L12 Cu$_{3}$Pd (Pm-3m, #221), +2% equibiaxial strain in (111) / r²SCAN (remark: without LO-TO splitting) / highest phonon wavenumber at q = 0 (without LO–TO splitting) 240 cm⁻¹
Cl$_{2}$NiO$_{8}$, nanosheet / HSE / net magnetization 0.2 μ_B/atom
tetragonal NbO$_{6}$Pb$_{2}$Ti (P4/mmm, #123) / LAK / density of electronic states g(E) within roughly 0.2 eV on either side of the Fermi level 0.225 states/eV per atom / spin polarisation of the electronic states near the Fermi level 38.81 %
tetragonal O$_{6}$ScSr$_{2}$Ta (P4/mmm, #123) / GGA-PBEsol / theoretical smallest direct gap 1.406 eV
Mo$_{3}$SSe$_{3}$Te$_{2}$, nanosheet, under an in-plane biaxial strain of +1% / GGA-PBEsol (remark: doubtful) / VBM depth below vacuum 5.3 eV
rhombohedral Al$_{3}$BiO$_{6}$ (R3, #146) / LDA / elastic-constant Debye temperature T$_{D}$ 610.0 K
monoclinic Ge$_{6}$SSe$_{2}$Te$_{3}$ (C2, #5), -0.5% equibiaxial strain in (001) / MACE-MPA-0 (machine-learned potential) / cell volume per atom 25 Å^3/atom
SiSn (F-43m) / GFN1-xTB (tight binding) / G$_{H}$ 24.27 GPa / isotropic Young's modulus in the Voigt–Reuss–Hill (VRH) scheme 64.62 GPa / total energy with respect to the P3m1 structure 48.48 meV atom⁻¹ / VRH Poisson's ratio 0.331 / H$_{V}$ (empirical estimate) 3.665 GPa / longitudinal sound velocity v$_{l}$ (polycrystalline) 4.653 km s⁻¹
tetragonal LiNaO (I4/mmm, #139) / r²SCAN / theoretical bandgap energy 2.0 eV
orthorhombic F$_{2}$Pb, -1% equibiaxial strain in (010) / HSE06@PBE (remark: doubtful: the step to a band edge, which was taken from another method's bands, may not hold here) / theoretical bandgap energy 5.5 eV; vs lab value: unstrained F2Pb (cubic, Fm-3m): band gap = 5.0 eV
tetragonal LaPt$_{2}$Si$_{2}$ (I4/mmm, #139) / r2SCAN+D3(BJ)-ATM / density of electronic states g(E) within roughly 0.2 eV on either side of the Fermi level 0.551 states/eV per atom
monoclinic RuSb$_{4}$ (P2$_{1}$/c, #14) / r²SCAN / density of electronic states g(E) within roughly 0.2 eV on either side of the Fermi level 0.329 states/eV per atom
tetragonal P$_{2}$SnZn (I-42d, #122), with the lattice vectors of ZnSnAs$_{2}$ / HSEsol / theoretical bandgap energy 1.0 eV; vs lab value: unstrained P2SnZn (chalcopyrite, I-42d): band gap = 1.64 eV (photoelectrochemical measurement)
trigonal TiReS₃Se (No. 156), -2% biaxial strain in the (0001) plane / LDA / net magnetization 0.0 μ_B/atom
cubic PbS$_{3}$Ti (Pm-3m, #221), P = 3 GPa / GGA-PBEsol / cell volume per atom 20 Å^3/atom
orthorhombic ordered AlSb$_{0.5}$As$_{0.5}$ (Pmn2$_{1}$, #31) / LDA / theoretical density 4.086 g/cm3 / mean nearest-neighbour distance 2.494 Å / unit cell dimension a 4.165 Å / b 8.348 Å / lattice constant c 5.859 Å / mean distance between the antimony site and the 4 closest atoms 2.633 Å